Simulation summary

Within r²SCAN+rVV10, quasi-harmonic to first order, 2H-WS2 [P63/mmc] is found to have a mean linear thermal expansion coefficient at 300 K from r2SCAN of 6.2 ppm/°C, a mean linear CTE (300–1000 K, r2SCAN) of 6.7 ppm/°C, a r2SCAN-calculated mean Grüneisen constant at 300 K of 0.33, an isochoric temperature derivative of pressure at 300 K from r2SCAN of 0.63 MPa/K, a coefficient of thermal expansion α$_{a}$ in the a direction at 300 K calculated with r2SCAN of 5.5 ppm/°C and a r2SCAN b-axis CTE at 300 K of 5.5 ppm/°C. Experimentally, Cu3Sn (Cmcm) has a linear thermal expansion coefficient of 19 10⁻⁶/K (polycrystal, 293 K, push-rod dilatometry). Cu3Sn [P63/mmc] was studied in r²SCAN, quasi-harmonic to first order, where its mean linear thermal expansion coefficient at 300 K from r2SCAN equals 19.1 ppm/°C, its r2SCAN-calculated mean Grüneisen constant at 300 K equals 2.39 and its isochoric temperature derivative of pressure at 300 K from r2SCAN equals 6.81 MPa/K. In the lab, CrB2 (P6/mmm) shows a linear thermal expansion coefficient of 11 10⁻⁶/K (hexagonal, 293 to 1273 K). AlB2-type chromium diboride [P6/mmm] was studied in r²SCAN, quasi-harmonic to first order, where its mean linear thermal expansion coefficient at 300 K from r2SCAN equals 6.7 ppm/°C, its mean linear CTE (300–1000 K, r2SCAN) equals 8.9 ppm/°C, its r2SCAN-calculated mean Grüneisen constant at 300 K equals 1.30 and its isochoric temperature derivative of pressure at 300 K from r2SCAN equals 4.33 MPa/K. takedaite (tricalcium diborate) was studied in r²SCAN, quasi-harmonic to first order, where its mean linear thermal expansion coefficient at 300 K from r2SCAN equals 15.9 ppm/°C, its coefficient of thermal expansion α$_{a}$ in the a direction at 300 K calculated with r2SCAN equals 6.6 ppm/°C, its r2SCAN b-axis CTE at 300 K equals 6.6 ppm/°C and its r²SCAN linear thermal expansion coefficient α$_{c}$ at 300 K equals 34.5 ppm/°C. Within r²SCAN, quasi-harmonic to first order, delafossite CuScO2 [R-3m] is found to have a mean linear thermal expansion coefficient at 300 K from r2SCAN of 3.6 ppm/°C, a mean linear CTE (300–1000 K, r2SCAN) of 5.0 ppm/°C, a r2SCAN-calculated mean Grüneisen constant at 300 K of 0.60 and an isochoric temperature derivative of pressure at 300 K from r2SCAN of 1.52 MPa/K. Within r²SCAN, quasi-harmonic to first order, zinc cobaltite [P4$_{1}$22] is found to have a mean linear thermal expansion coefficient at 300 K from r2SCAN of 6.4 ppm/°C, a mean linear CTE (300–1000 K, r2SCAN) of 8.1 ppm/°C, a r2SCAN-calculated mean Grüneisen constant at 300 K of 1.23 and an isochoric temperature derivative of pressure at 300 K from r2SCAN of 3.94 MPa/K. NiTiTe$_{2}$ [P$\bar{3}$m1] was studied in r²SCAN, quasi-harmonic to first order, where its mean linear thermal expansion coefficient at 300 K from r2SCAN equals 18.6 ppm/°C, its r2SCAN-calculated mean Grüneisen constant at 300 K equals 1.57 and its isochoric temperature derivative of pressure at 300 K from r2SCAN equals 3.07 MPa/K. In experiments on CuAlO2 (R-3m), the linear thermal expansion coefficient is 11 10⁻⁶/K (delafossite, along a). Within r²SCAN, quasi-harmonic to first order, delafossite cuprous aluminate [R$\bar{3}$m] is found to have a mean linear thermal expansion coefficient at 300 K from r2SCAN of 6.4 ppm/°C, a mean linear CTE (300–1000 K, r2SCAN) of 8.4 ppm/°C, a r2SCAN-calculated mean Grüneisen constant at 300 K of 1.16 and an isochoric temperature derivative of pressure at 300 K from r2SCAN of 3.40 MPa/K. Within r²SCAN, quasi-harmonic to first order, BaSrF4 [P4/mmm] is found to have a mean linear thermal expansion coefficient at 300 K from r2SCAN of 18.8 ppm/°C, a r2SCAN-calculated mean Grüneisen constant at 300 K of 1.73 and an isochoric temperature derivative of pressure at 300 K from r2SCAN of 3.64 MPa/K. Within r²SCAN, quasi-harmonic to first order, ScTaMn$_{3}$Co [P2$_{1}$3] is found to have a mean linear thermal expansion coefficient at 300 K from r2SCAN of 10.5 ppm/°C, a mean linear CTE (300–1000 K, r2SCAN) of 11.1 ppm/°C, a r2SCAN-calculated mean Grüneisen constant at 300 K of 1.26 and an isochoric temperature derivative of pressure at 300 K from r2SCAN of 3.27 MPa/K. CaB$_{2}$C$_{14}$ [Fmm2] was studied in r²SCAN, quasi-harmonic to first order, where its mean linear thermal expansion coefficient at 300 K from r2SCAN equals 3.1 ppm/°C, its mean linear CTE (300–1000 K, r2SCAN) equals 4.7 ppm/°C, its r2SCAN-calculated mean Grüneisen constant at 300 K equals 0.22 and its isochoric temperature derivative of pressure at 300 K from r2SCAN equals 0.30 MPa/K.